ordered RbZnAs0.5P0.5 [P-6m2]
functional: r²SCAN+rVV10
formation energy: -0.55 eV/atom

LiYPb [P-6m2]
functional: r2SCAN
formation energy: -0.62 eV/atom

CaNb2O6 [Aea2]
functional: r²SCAN+rVV10
formation energy: -3.17 eV/atom
expt.: CaNb2O6 (Pbcn): formation enthalpy = -2664 kJ/mol (powder, 298.15 K)

NaSb(CO3)2 [R-3]
functional: r2SCAN
formation energy: -1.50 eV/atom

ZrRuGe [P-62m]
functional: r2SCAN
formation energy: -0.84 eV/atom

LaRh [Pnma]
functional: PBEsol
formation energy: -0.65 eV/atom
expt.: LaRh (Cmcm): formation enthalpy = -113 kJ/mol (298 K, high temperature calorimetry)

ThBe2C2 [P-3m1]
functional: HSE06+D3
formation energy: -0.13 eV/atom

Tl2Sb [Pnma], no spin
functional: r2SCAN
formation energy: -0.01 eV/atom

LaNi2P2 [I4/mmm], no spin
functional: r2SCAN
formation energy: -1.06 eV/atom

NaAl5Ge [I4/mmm]
functional: r²SCAN+rVV10
formation energy: -0.06 eV/atom

PbHgSiS4 [I-4]
functional: HSE06
formation energy: -0.53 eV/atom

PbMgSe2 [P3m1]
functional: rev-vdW-DF2
formation energy: -0.86 eV/atom

Th3CSb [Cmcm]
functional: r2SCAN
formation energy: -0.65 eV/atom

YPt3Ge [P4mm]
functional: r2SCAN
formation energy: -0.98 eV/atom

Ag3GaTe2I2 [P-4m2]
functional: r²SCAN+rVV10
formation energy: -0.25 eV/atom

Pb2SiO4 [R3]
functional: r2SCAN
formation energy: -1.99 eV/atom
expt.: Pb2SiO4 (phase not stated): formation enthalpy = -312.7 kcal/mol (298 K)

CaHg5Zn2 [Immm]
functional: r2SCAN
formation energy: -0.14 eV/atom

MgAl2As2Se2S2 [P-3m1]
functional: optB86b-vdW
formation energy: -0.87 eV/atom

LiSr2AgSb2 [P-6m2]
functional: r²SCAN+rVV10
formation energy: -1.00 eV/atom

Bi2GeSe4 [R3m]
functional: r²SCAN+rVV10
formation energy: -0.34 eV/atom

NaAlP2S6 [Fdd2]
functional: r2SCAN
formation energy: -0.78 eV/atom

2H-MoTe2 [P63/mmc]
functional: rev-vdW-DF2
formation energy: -0.25 eV/atom
expt.: MoTe2 (P21/m): formation enthalpy = -84 kJ/mol (powder, 298.15 K, quoted from O'Hare and Hope)

Sr3SnS4 [R3m]
functional: r²SCAN+rVV10
formation energy: -2.00 eV/atom

Cu3In [Fm-3m]
functional: r2SCAN
formation energy: 0.02 eV/atom